Computed values

[LDA] PbFI (P4/nmm) (remark: doubtful: it relaxed to a cell whose proportions differ from the given one's by over 8%): volume = 24.7 Å³ per atom; vs observed: volume 26.33 Å³/atom (293 K, diffraction)
[GFN1-xTB (tight binding)] ordered Ge0.9375Si0.0625 (Pm), at 3 GPa: volume = 23.2 Å³ per atom
[r2SCAN] zinc-blende Si0.5Ge0.5: longitudinal speed of sound in a polycrystal = 6.604 km/s, transverse speed of sound in a polycrystal = 4.022 km/s, elastic Debye temperature = 476.3 K
[PBEsol] lithium manganese rhodium oxide (Li7Mn4RhO12) (C2): largest spin moment on one atom = 3.084 μB